First-principles data

With r2SCAN+rVV10, we obtain for Ti₂V₂Cu in Fmmm a near-Fermi-level density of states (DOS, window half-width ≈ 0.4 eV) of 1.171 states/eV per atom.
With r2SCAN+D3(BJ), we obtain for a neutral Ge-on-Cd antisite in Na2CdGeO4 in I-4 (40-atom cell, from the pure elements) an E_form of 0.9 eV.
Calculations on Ag3AuHg4S4 in P-1 with r2SCAN meta-GGA yield an atomic volume of 24 Å³ per atom.
Calculations on a (100)-oriented film of SrO₂ (roughly 10 angstroms thick) with r2SCAN meta-GGA yield a computed band gap of 3.0 eV.
Calculations on a neutral vacant hafnium site (site 3 of 3) in Hf₃Ti₂C₂N₃ in Imm2 (50-atom host supercell) with HSE06 hybrid DFT yield a near-Fermi-level density of states (DOS, window half-width ≈ 0.4 eV) of 0.181 states/eV per atom.
Calculations on a neutral vacant sulfur site (site 2 of 5) in a sheet of Sn₄GeS₅Se₅ (30-atom host supercell) with GGA-PBEsol (remark: doubtful) yield an electron affinity χ of 5.2 eV.
With r2SCAN+SOC, we obtain for Ta₂WCu(110) surface in P4/mmm (4.6 Å thick layer) an E_surf of 2.6 J/m2.
With MACE-MPA-0 (machine-learned potential), we obtain for Mn₅Ir(101̄0) surface in P6̄2m (11.3 Å thick layer) an E_surf of 2.6 J/m2.
With GGA-PBEsol, we obtain for Pt₂GeBi(100) surface in Pbcm (7.8 Å thick layer) a near-Fermi-level density of states (DOS, window half-width ≈ 0.2 eV) of 0.562 states/eV per atom.
With MS1, we obtain for a neutral vacant gold site (site 4 of 4) in Au₄CuInSn₆ in R3 (24-atom host supercell) a near-Fermi-level density of states (DOS, window half-width ≈ 0.4 eV) of 0.395 states/eV per atom.
With rev-vdW-DF2, we obtain for a neutral vanadium antisite on the tantalum site (site 2 of 2) in Ta₃VN₄ in P6̄m2 (32-atom host supercell) a computed E_gap (HOMO-LUMO) of 0.000 eV.
Calculations on the (100) surface of Ag2GeS3 in Imm2 (7.6 Å film) with GGA-PBEsol yield a computed band gap of 0.7 eV. Experimentally, bulk Ag2GeS3 (Cmc21) has a band gap of 1.98 eV (optical absorption edge).
With DFT-LDA, we obtain for ZrSe₂ in P6₃mc an atomic volume of 24 Å³ per atom.
With PET-OMat-S (machine-learned potential), we obtain for a neutral Al vacancy (site 1 of 4) in Al4PSb3 in R3m (32-atom cell, from the pure elements) an E_form of 2.2 eV.
Calculations on a neutral Cr vacancy in TaWCr2 in Fm-3m (32-atom cell) with r2SCAN meta-GGA yield an average outward relaxation of the first-neighbor shell around the defect of -0.051 Å and a greatest distance moved by any host atom of 0.109 Å.
Calculations on a (100)-oriented film of LaCoNiP₂ (approx. thickness 8 Å, Y instead of the outermost La) with r2SCAN meta-GGA yield an electron work function of 4.3 eV.